{"compound": "YPd2Al", "space_group": "P6_3/mmc, hexagonal", "method": "r²SCAN", "lattice constant a [Å]": 4.345, "lattice constant c [Å]": 9.160, "measured": "a = 4.339, c = 9.105 Å (single crystal, single-crystal X-ray diffraction)"}
{"compound": "layered hexagonal AlN doped with 41.7 cat% Sc, held flat", "system": "clamped to the wurtzite phase's (0001) plane at +3% biaxial strain, one quasi-random Al28Sc20N48 cell", "method": "DFT-LDA", "remark": "not checked against measurements", "lattice constant a [Å]": 3.401, "lattice constant c [Å]": 4.291}
{"compound": "cubic rocksalt (B1) Al0.83Sc0.17N with 8.33% gallium substitution on the cation sublattice", "system": "stress-free, one quasi-random Al36Sc8Ga4N48 cell", "method": "r2SCAN+rVV10", "lattice constant a [Å]": 4.141}
{"compound": "polar orthorhombic HfO2 doped with 6.25% La (cation-site basis) with both compensating (1.56%) and uncompensated (1.56%) vacancies on the O sites", "system": "stress-free, one quasi-random Hf30La2O62 cell", "method": "r²SCAN", "remark": "not checked against measurements", "lattice constant a [Å]": 5.274, "lattice constant b [Å]": 5.050, "lattice constant c [Å]": 5.099}
{"compound": "zincblende aluminium phosphide", "method": "r²SCAN", "lattice constant a [Å]": 5.473, "measured": "a = 5.47 Å (zincblende, 298 K)"}
{"compound": "sphalerite-type GaN with In occupying 33.3% of the cation sublattice", "system": "stress-free, one quasi-random Ga32In16N48 cell", "method": "GGA-PBEsol", "remark": "not checked against measurements", "lattice constant a [Å]": 4.658}
{"compound": "L12 ScPt3", "space_group": "Pm-3m", "method": "GGA-PBEsol", "lattice constant a [Å]": 3.952, "measured": "a = 3.958 Å (ordered Cu3Au type)"}
{"compound": "zinc-blende-type Al0.67Sc0.33N alloyed with Hf, with cation-site fractions of 6.25% Hf and 2.08% compensating vacancies", "system": "stress-free, one quasi-random Al28Sc16Hf3N48 cell", "method": "r2SCAN+rVV10", "remark": "not checked against measurements", "lattice constant a [Å]": 4.575}
{"compound": "Y-substituted wurtzite Al0.75Sc0.25N (8.33% cation-site substitution)", "system": "(0001) film at +2% biaxial strain, one quasi-random Al32Sc12Y4N48 cell", "method": "r2SCAN+rVV10", "remark": "not checked against measurements", "lattice constant a [Å]": 3.349, "lattice constant c [Å]": 4.911}
{"compound": "Y-substituted wurtzite Al0.67Sc0.33N (16.7% cation-site substitution)", "system": "(0001) film at +2% biaxial strain, one quasi-random Al24Sc16Y8N48 cell", "method": "r2SCAN+rVV10", "remark": "not checked against measurements", "lattice constant a [Å]": 3.472, "lattice constant c [Å]": 4.848}
{"compound": "cubic rocksalt (B1) GaN with 8.33% scandium substitution on the cation sublattice", "system": "stress-free, one quasi-random Ga44Sc4N48 cell", "method": "GGA-PBEsol", "lattice constant a [Å]": 4.245}
{"compound": "Zn-Mo co-doped wurtzite AlN with 12.5% Zn and 4.17% Mo on the cation sites", "system": "stress-free, one quasi-random Al40Zn6Mo2N48 cell", "method": "r2SCAN+rVV10", "remark": "not checked against measurements", "lattice constant a [Å]": 3.141, "lattice constant c [Å]": 5.011}
{"compound": "rhodium aluminide (RhAl)", "space_group": "Pm-3m, cubic", "method": "r²SCAN", "lattice constant a [Å]": 2.976, "measured": "a = 2.981 Å (B2)"}
{"compound": "L10 MgIn", "method": "r²SCAN", "lattice constant a [Å]": 3.220, "lattice constant c [Å]": 4.376, "measured": "a = 3.239, c = 4.392 Å (diffraction)"}
{"compound": "Sc-substituted wurtzite AlN (4.17% cation-site substitution)", "system": "stress-free, one quasi-random Al46Sc2N48 cell", "method": "r2SCAN+rVV10", "lattice constant a [Å]": 3.122, "lattice constant c [Å]": 4.983}
{"compound": "layered hexagonal (held flat) Al0.67Sc0.33N with B on 16.7% of the cation sites", "system": "clamped to the wurtzite phase's (0001) plane at -2% biaxial strain, one quasi-random Al24Sc16B8N48 cell", "method": "DFT-LDA", "remark": "not checked against measurements", "lattice constant a [Å]": 3.135, "lattice constant c [Å]": 4.760}
{"compound": "Heusler MgNi2In", "space_group": "Fm-3m, cubic", "method": "r²SCAN", "lattice constant a [Å]": 6.119, "measured": "a = 6.167 Å (Cu2MnAl type)"}
{"compound": "rutile-type TiO2 with 1 Hf substituted for Ti per 8 formula units", "system": "(110) film clamped to the lattice of SnO2, space group P1, the ideal rutile cell's axes a ≤ b", "method": "GGA-PBEsol", "remark": "not checked against measurements; functionals give different space groups; for one orientation of the dopants", "lattice constant a [Å]": 4.619, "lattice constant b [Å]": 4.621, "lattice constant c [Å]": 3.211, "volume per formula unit [Å³]": 34.17, "largest deviation of a cell angle from 90° [degrees]": 4.5}
{"compound": "wurtzite AlN:Mg,Zr (25 cation% Mg, 25 cation% Zr, dopants filling adjacent basal cation planes sequentially)", "system": "stress-free, Al24Mg12Zr12N48 cell", "method": "HSE", "remark": "not checked against measurements", "lattice constant a [Å]": 3.277, "lattice constant c [Å]": 5.240}
{"compound": "DyAlO3 with the perovskite structure", "system": "stress-free, space group Pnma, pseudocubic axes a ≤ b ≤ c", "method": "GGA-PBEsol", "lattice constant a [Å]": 3.681, "lattice constant b [Å]": 3.706, "lattice constant c [Å]": 3.706, "volume per formula unit [Å³]": 50.55}
{"compound": "TiO2 in the rutile structure", "system": "(111) film strained 25% of the way to the lattice of IrO2, space group C2/m, the ideal rutile cell's axes a ≤ b", "method": "r2SCAN+rVV10", "remark": "not checked against measurements; its symmetry isn't settled", "lattice constant a [Å]": 4.573, "lattice constant b [Å]": 4.573, "lattice constant c [Å]": 2.959, "volume per formula unit [Å³]": 30.95, "largest deviation of a cell angle from 90° [degrees]": 0.4}
{"compound": "anatase TiO2 supercell of 8 formula units with 1 Sc substituting for Ti and 1 F for O", "system": "lowest arrangement found, stress-free, space group Cmm2, the ideal anatase cell's axes a ≤ b", "method": "GGA-PBEsol", "remark": "not checked against measurements", "lattice constant a [Å]": 3.790, "lattice constant b [Å]": 3.805, "lattice constant c [Å]": 9.702, "volume per formula unit [Å³]": 34.98}
{"compound": "anatase TiO2 with 2 In for Ti and 2 Cl for O in 8 formula units", "system": "lowest arrangement found, stress-free, space group Cm, the ideal anatase cell's axes a ≤ b", "method": "r2SCAN+rVV10", "remark": "not checked against measurements; the anatase cell is probably only metastable", "lattice constant a [Å]": 3.719, "lattice constant b [Å]": 4.792, "lattice constant c [Å]": 9.369, "volume per formula unit [Å³]": 41.71, "largest deviation of a cell angle from 90° [degrees]": 2.2}
{"compound": "lithium and scandium co-doped ZnO, hexagonal BN-like polymorph with planarity enforced, 25% and 25% of cation sites respectively", "system": "stress-free, one quasi-random Zn24Li12Sc12O48 cell", "method": "DFT-LDA", "remark": "not checked against measurements", "lattice constant a [Å]": 3.444, "lattice constant c [Å]": 4.304}
{"compound": "polar orthorhombic (Pca21) ZrO2 with Y on 12.5% of the cation sites, Ce on 6.25% of the cation sites and compensating vacancies on 3.12% of the O sites", "system": "stress-free, one quasi-random Zr26Y4Ce2O62 cell", "method": "HSE", "remark": "not checked against measurements; the polar phase is strongly distorted", "lattice constant a [Å]": 5.263, "lattice constant b [Å]": 5.141, "lattice constant c [Å]": 5.140}
{"compound": "polar orthorhombic (Pca21) ZrO2 with Bi on 6.25% of the cation sites and compensating vacancies on 1.56% of the O sites", "system": "stress-free, one quasi-random Zr30Bi2O63 cell", "method": "HSE", "remark": "not checked against measurements", "lattice constant a [Å]": 5.303, "lattice constant b [Å]": 5.075, "lattice constant c [Å]": 5.116}
{"compound": "LiMg2Ga", "space_group": "Fm-3m, cubic", "method": "RPBE", "lattice constant a [Å]": 6.761, "measured": "a = 6.569 Å (diffraction)"}
{"compound": "layered hexagonal GaN doped with 4.17 cat% B, held flat", "system": "clamped to the wurtzite phase's (0001) plane at -2% biaxial strain, one quasi-random Ga46B2N48 cell", "method": "GGA-PBEsol", "remark": "not checked against measurements", "lattice constant a [Å]": 3.093, "lattice constant c [Å]": 5.610}
{"compound": "Heusler Ni2HfGa", "method": "RPBE", "lattice constant a [Å]": 6.141, "measured": "a = 6.045 Å (diffraction)"}
{"compound": "substoichiometric polar Pca2_1 HfO2 with uncompensated oxygen vacancies occupying 1.56% of the O sublattice", "system": "stress-free, Hf32O63 cell", "method": "r²SCAN", "remark": "not checked against measurements", "lattice constant a [Å]": 5.244, "lattice constant b [Å]": 5.029, "lattice constant c [Å]": 5.051}
{"compound": "random wurtzite Al0.833Sc0.167N alloy", "method": "r²SCAN", "lattice constant a [Å]": 3.183, "lattice constant c [Å]": 5.007, "mean Al-N bond length [Å]": 1.902, "mean N-Sc bond length [Å]": 2.065}
{"compound": "zinc blende AlN with Ga on 16.7% of the cation sites", "system": "stress-free, one quasi-random Al40Ga8N48 cell", "method": "GGA-PBEsol", "lattice constant a [Å]": 4.396}